| compound | symmetry | case | functional | remark | result | observed |
|---|---|---|---|---|---|---|
| kotulskite (palladium monotelluride) | P6$_3$/mmc | under uniaxial strain of +1.2% in the [1$\bar{1}$00] direction | hybrid DFT (HSE06) | - | average DOS within approximately ±0.2 eV of the Fermi level 0.389 states/eV per atom; mean Fermi velocity ⟨v$_F$⟩ 6.796 10⁵ m/s; E$_{strain}$ 0.209 meV atom⁻¹; tension-positive uniaxial stress 0.391 GPa | - |
| Mg$_2$HgCd$_3$S$_3$Te$_3$ | P31m | - | DFT-PBEsol | - | atomic volume 28.8 Å³ per atom | - |
| YAgSeS | P3m1 | +1% biaxial strain in the (0001) plane | MS-B86bl | - | E$_{strain}$ 1.404 meV atom⁻¹; ⟨σ$_∥$⟩ (tension positive) 0.970 GPa | - |
| ZnTaN2 | I41/amd | - | TM | - | enthalpy of formation -0.54 eV per atom | - |
| Nb$_3$C | Cmcm | - | vdW-DF2 | - | average DOS within approximately ±0.2 eV of the Fermi level 0.513 states/eV per atom | - |
| Nb$_2$W$_3$C$_2$N$_3$ | P3m1 | - | vdW-DF3-opt2 | - | calculated E$_{gap}$ 0.00 eV | - |
| L12 Pd$_3$Cu | - | - | hybrid DFT (HSE06) | - | average DOS within approximately ±0.4 eV of the Fermi level 0.635 states/eV per atom | - |
| ordered Mg$_{0.2}$Cd$_{0.2}$Hg$_{0.6}$O | P1 | - | DFT-PBEsol | doubtful | mean electronic dielectric constant ε$_∞$ 7.057; static refractive index n(0) averaged over directions 2.656 | - |
| Cd2Pb2ZnSe5 | R3m | - | DFT (r2SCAN) | - | conduction-band effective mass 0.61 m_0 | - |
| beta-Si3N4 | P63/m | -2.25% uniaxial strain along [11-20], other dimensions held | hybrid DFT (HSE06) | - | calculated E$_{gap}$ 5.68 eV | unstrained Si3N4 (amorphous): band gap = 5.0 eV (approximate value) |
| Ta$_5$Ni$_2$ | I4/mmm | - | SevenNet-0 (machine-learned potential) | - | compression modulus 220 GPa | - |
| V$_2$CrFe | Fm$\bar{3}$m | - | hybrid DFT (HSE06) | - | lowest optical phonon frequency at Γ (imaginary shown as negative) 274.2 1/cm | - |
| HgCd$_2$S$_2$Se | I$\bar{4}$m2 | - | DFT (LDA) | without LO-TO splitting | highest optical phonon frequency at Γ 285 1/cm | - |
| ZrSn$_5$N$_8$ | R$\bar{3}$m | - | DFT-PBEsol | without LO-TO splitting | highest optical phonon frequency at Γ 731 1/cm | - |
| monoclinic wolframite-type copper tungstate | P2/c | +3% (010) biaxial strain | DFT-PBEsol | not the ground state | atomic volume 11.1 Å³ per atom | unstrained CuWO4 (P-1): volume = 11.10 Å³/atom (diffraction) |
| hafnium(IV) nitride | C2/m | - | SevenNet-l3i5 (machine-learned potential) | - | enthalpy of formation -1.73 eV per atom | - |
| ZrTaPd$_{10}$ | C2/m | - | DFT-PBEsol | - | atomic volume 15.1 Å³ per atom | - |
| SrGaAs | P3m1 | - | DFT-PBEsol | without LO-TO splitting | highest optical phonon frequency at Γ 191 1/cm | - |
| K$_3$Al$_2$GaSb$_3$H$_3$ | Cm | - | DFT-PBEsol | - | calculated E$_{gap}$ 1.41 eV | - |
| MgLaY | I4mm | under +2.25% shear between [110] and [001] | DFT-PBEsol | without LO-TO splitting | highest optical phonon frequency at Γ 223 1/cm | - |
| ordered Mg$_{0.5}$Cd$_{0.25}$Zn$_{0.25}$O | Amm2 | - | PET-OMAD-S+D3(BJ) (machine-learned potential) | - | lowest optical phonon frequency at Γ (imaginary shown as negative) 67.82 1/cm; average κ$_L$ at 300 K 16.11 W/mK; average lattice thermal conductivity of the isotopically pure crystal at 300 K 16.96 W/mK | - |
| Hf2ZrTa3Ti6 | Cmmm | - | optB88-vdW | - | average DOS within approximately ±0.4 eV of the Fermi level 1.514 states/eV per atom | - |
| ordered CaGa$_{1.5}$Al$_{0.5}$ | Cm | - | HSE12 | - | calculated E$_{gap}$ 0.00 eV | - |
| LiZnSn | F-43m | - | DFT-PBEsol | - | Debye temperature Θ$_D$ from the average sound velocity 174.6 K | - |